Computed values

Crystal  Symmetry  Theory  Result  expt.
hexagonal Al2 Be3 O18 Si6  P6/mcc, No. 192  DFT-r2SCAN  lattice parameter a 9.216 angstrom  a = 9.209, c = 9.19 Å (beryl)
B20 PdGa  -  r2SCAN+rVV10  lattice parameter a 4.884 angstrom  a = 4.88 Å (FeSi type (B20))
AlB2-type ZrB2  -  vdW-DF2  lattice parameter a 3.189 angstrom; cell length c 3.637 angstrom  a = 3.167 Å (AlB2 type)
cubic Ge1 Li2 Zn1  F-43m, No. 216  r2SCAN+D3  lattice parameter a 6.033 angstrom  a = 6.114 Å (diffraction)
orthorhombic Ga2 Ru1  Fddd, No. 70  PBE0  lattice parameter a 4.721 angstrom; unit-cell edge length b 8.162 angstrom; cell length c 8.674 angstrom  a = 8.19, c = 8.712 Å (orthorhombic TiSi2 type, ceramic, powder XRD, on the paper's own axes)
ErCl3  C2/m  RPBE  lattice parameter a 7.024 angstrom; unit-cell edge length b 12.161 angstrom; cell length c 7.654 angstrom; crystallographic angle β 107.58 °  -
alamosite (PbSiO3)  -  B3LYP  lattice parameter a 11.474 angstrom; unit-cell edge length b 7.204 angstrom; cell length c 13.304 angstrom; crystallographic angle β 119.83 °  a = 11.195, b = 7.037 Å (single crystal, single-crystal X-ray diffraction, on the paper's own axes)
Pd3Pb  Pm-3m  HSEsol  lattice parameter a 4.018 angstrom  a = 4.031 Å (296 K, powder XRD)
inverse spinel CuFe2O4  Imma  r2SCANh  lattice parameter a 5.784 angstrom; unit-cell edge length b 5.742 angstrom; cell length c 8.809 angstrom  -
cubic B6 Ba1  Pm-3m, No. 221  vdW-DF3-opt2  lattice parameter a 4.249 angstrom  a = 4.268 Å (diffraction)
TbB2  P6/mmm  AM05  lattice parameter a 3.272 angstrom; cell length c 3.860 angstrom  a = 3.29, c = 3.878 Å (AlB2 type)
cubanite (CuFe2S3)  Pnma  DFT-HSE06  lattice parameter a 6.313 angstrom; unit-cell edge length b 11.223 angstrom; cell length c 6.542 angstrom  a = 6.459, b = 11.104, c = 6.22 Å (orthorhombic cubanite, single crystal, 300 K, Pcmn setting, single-crystal X-ray diffraction, on the paper's own axes)
magnesite (MgCO3)  R-3c  PBE0  lattice parameter a 4.633 angstrom; cell length c 15.055 angstrom  a = 4.637, c = 15.023 Å (magnesite, single crystal, hydrothermal synthetic crystal)
chalcopyrite LiGaTe2  -  DFT-r2SCAN  lattice parameter a 6.378 angstrom; cell length c 11.854 angstrom  a = 6.338, c = 11.701 Å (chalcopyrite, 300 K, powder XRD)
rock-salt CoO  Fm-3m, No. 225  DFT-r2SCAN  lattice parameter a 4.232 angstrom  a = 4.26 Å (experimental column of Table I)
hexagonal Be  P6_3/mmc, No. 194  optB88-vdW  lattice parameter a 2.262 angstrom; cell length c 3.544 angstrom  a = 2.28, c = 3.58 Å (hcp, 298 K)